DFT results

r²SCAN+rVV10 predicts that CsCu$_{2}$IBr$_{2}$ [#63] has a V/N of 29.9 Å^3/atom.
r²SCAN+D4 gives MoSeS [#164] a layer exfoliation energy of 18.3 meV/Å^2, an IP of the freestanding monolayer of 5.83 eV, a 2D magnetization M$_{2D}$ of a freestanding layer of 0 μB per nm², a calculated ΔE (lowest direct gap − fundamental gap, free-standing 1L) of 0.05 eV and a calculated bandgap difference ΔE$_{g}$ (isolated layer minus bulk crystal) of 0.71 eV.
r²SCAN+U gives K$_{3}$Mn$_{2}$F$_{7}$ [#139] a D$_{calc}$ of 3.17 g/cc and a decomposition energy ΔE$_{d}$ (compound minus competing phases) of 0 meV per atom.
r²SCAN+U predicts that SrCdFe$_{2}$O$_{5}$ [#9] has a magnetic moment per atom of 0.00 Bohr magnetons per atom.
DD-r²SCANH with spin-orbit coupling predicts that CuAu-ordered CuAlS$_{2}$ has an offset of the lowest direct gap above the band gap computed with DD-r²SCANH of 0.00 eV.
GGA-PBE gives Lu$_{2}$O$_{3}$ [#167] a bulk modulus K of 150 GPa. As measured, Lu2O3 (Ia-3) has a bulk modulus of 139 GPa (293 K).
r²SCAN+U predicts that MoBr3 [Pm-3m] has a magnetic moment per atom of 0.00 Bohr magnetons per atom.
r²SCAN predicts that K$_{2}$CdO$_{2}$ [#60] has a V/N of 19.1 Å^3/atom. Measurements on it find a volume of 19.20 Å³/atom (diffraction).
r²SCAN predicts that Au$_{3}$Zn [#221] has a magnetic moment per atom of 0.00 Bohr magnetons per atom.
r²SCAN predicts that Cs2MgSn [Cmcm] has an average sound velocity v$_{m}$ of 1.30 km/s, a maximum sound velocity over all directions of 2.70 km/s, a minimum acoustic velocity v$_{min}$ over all propagation directions of 0.80 km/s, a polycrystalline specific acoustic impedance ρv_L of 8.0 MRayl and a minimum lattice thermal conductivity at 300 K (Cahill model) of 0.20 W/(m K).
G₀W₀@r²SCAN gives CsBaF3 [Cmcm] a G0W0-corrected r2SCAN minimum direct band gap of 9.70 eV and an E$_{g}$,dir − E$_{g}$ (G0W0 on r2SCAN) of 0.03 eV.
HSEsol predicts that CsSr$_{2}$Br$_{5}$ [#140] has a calculated electronic band gap of 5.66 eV.